DFT results

At the LC-ωPBE level, CsCuZrS3 (space group Cmcm) (on the r2SCAN structure) shows a calculated minimum vertical gap between the valence and conduction bands of 6.13 eV. In experiments on it, the band gap is 1.42 eV (diffuse reflectance).
According to r2SCAN+rVV10, zircon-type gadolinium orthovanadate has a calculated minimum vertical gap between the valence and conduction bands of 3.37 eV.
At the PBE0 level, orthorhombic KV2O4(IO3)3 (space group Ima2, orthorhombic) (geometry optimized with r2SCAN) shows a calculated minimum vertical gap between the valence and conduction bands of 3.55 eV.
At the AM05 level, Ba2ZnV2O8 (space group P21/c) shows a calculated minimum vertical gap between the valence and conduction bands of 3.54 eV.
According to AM05, CaSiN2 (space group Pbca) has a calculated minimum vertical gap between the valence and conduction bands of 3.55 eV. Experiment gives it an optical gap of 4.5 eV (at an unstated temperature, by diffuse reflectance).
At the HSE06+D3 level, orthorhombic Sr2Si5N8 (space group Pmn21, orthorhombic) shows a calculated minimum vertical gap between the valence and conduction bands of 4.57 eV. In the lab, it shows an optical gap of 4.4 eV (approximate, reflection spectrum).
At the PBE0 level, hexagonal La3CuGeSe7 (space group P63, hexagonal) (based on the r²SCAN-rVV10 crystal structure) shows a calculated minimum vertical gap between the valence and conduction bands of 2.88 eV. In the lab, La3CuGeSe7 (P63) shows a band gap of 2.0 eV (hexagonal, approximate value).
At the G0W0@HSE06 level, tetragonal lanthanum oxytelluride (space group I4/mmm, tetragonal) (geometry optimized with r2SCAN) shows a calculated minimum vertical gap between the valence and conduction bands of 3.90 eV.